Calculated properties

Formula, Space group, Case, experimental value, Functional, Remark, Result
Hg1 S5 Zn4(11-20) slab, R3m, slab thickness = 7.7 Å, -, SevenNet-0 (machine-learned potential), -, surface energy 0.3 J/m2
α-MgH2(100) slab, P4_2/mnm, slab thickness = 20.1 Å, -, HSE06, -, calculated smallest direct gap 4.691 eV
Cs4 I12 Pb3 Sn1, I4/m, -, -, PET-MAD-S 1.6 (machine-learned potential), -, bulk modulus 16 GPa
Zr5CN4, I4/mmm, -, -, PBE, -, lowest optical phonon at the zone centre (negative if imaginary) 118.3 cm⁻¹
sulvanite Cu3VS4, P-43m, "Mo substituting for V, 1 in 4", -, r2SCAN+D3(BJ)-ATM, -, substitution energy 2.2 eV
N4 O2 Si2 Ti1 Zr1, P1, -, -, PBEsol, -, energy of formation -1.8 eV/atom
N1 Ru1 W1, P4/nmm, -, -, vdW-DF-C09, doubtful: it includes the strain energy of another functional's geometry, energy of formation -0.3 eV/atom
Fe1 Mn1 Ni2 Pd1 Pt3, Amm2, -, -, PBE, doubtful, energy of mixing from MnFePdNi5 and MnFePdPt5 in the Amm2 structure -35.56 meV/atom
Ge1 Mg1 N2, P3m1, "Vac_Mg^× defect, -2.25% biaxial epitaxial strain on (0001) (ordered-phase indexing), 36-atom simulation cell", -, PBEsol, -, mean outward shift of the defect site's first shell of neighbours -0.043 Å; largest shift of a host atom 0.123 Å
Mo1 S4 W1, P-6m2, "As_S defect (next to 3 W), 1 out of 16", -, MACE-MPA-0+D3(BJ) (machine-learned potential), -, substitution energy 1.7 eV
ZnSnSb2, -, "(110) film, about 9 Å thick", -, HSE06@PBE, -, calculated smallest direct gap 1.028 eV
Cd1 Mg1 S4 Zn2, P3m1, "Ga_Cd defect, 1 out of 4", -, r²SCAN, -, calculated widest gap near the Fermi level 2.113 eV; calculated gap between filled and empty levels 0.000 eV
N1 Zr1, P6_3/mmc, "Bi_Zr defect, 1 out of 18", -, PBEsol, -, density of states within about 0.4 eV of the Fermi level 0.275 states/eV per atom
Au1 Ga1 S2, R3m, "isolated sheet, 4-layer slab", -, PBE+D3(BJ), -, mean distance to the nearest neighbour 2.358 Å; height between the outermost atoms 22.13 Å; mean spacing of the layers 6.263 Å
C1 Ca1 O1(100) slab, I4mm, slab thickness = 3.6 Å, -, PBEsol, -, work function 3.1 eV
Al1 As4 Ga3(010) slab, Cm, slab thickness = 6.1 Å, -, PBEsol, -, electron affinity 4.5 eV
Mg1 O2 Zn1, R-3m, -, "Mg1 O2 Zn1 (alloy, P63mc): band gap 4.5 eV (film)", HSEsol, -, calculated widest gap near the Fermi level 4.343 eV; calculated gap between filled and empty levels 4.343 eV
zinc-blende AlP, F-43m, "Hg_Al defect, 1 out of 27", -, HSE06, doubtful, net spin moment of the cell 1 μB
Nd1 O4 Ta1, P2/c, -, -, r2SCANh, -, calculated band gap 4.1 eV
Ni2SbPS6, P31m, "neutral Ni vacancy, 30-atom cell, from the pure elements", -, PET-OMat-S (machine-learned potential), doubtful: it includes the strain energy of another functional's geometry, defect formation energy 1.6 eV
B1 Fe1 Ni1, Ima2, -, -, MACE-MPA-0 (machine-learned potential), without LO-TO splitting, top optical phonon 486 cm-1
Ge1 In3 Sb1 Se7, P3m1, "Ge_In^× defect (site 2 of 3), simulation box of 36 atoms", -, TPSS, doubtful, net spin moment of the cell 0.985 μB
Al2 As2 Ga1 Sb1, P3m1, "Al_Sb^× defect, 24-atom supercell, elemental reference states", -, LDA, doubtful, defect formation energy 1.8 eV
Li1 Mg7, P-6m2, "Cu_Mg defect (site 3 of 3), doped at 1 in 21, biaxially strained by +0.5% in the (0001) plane", -, PBEsol, -, substitution energy 0.4 eV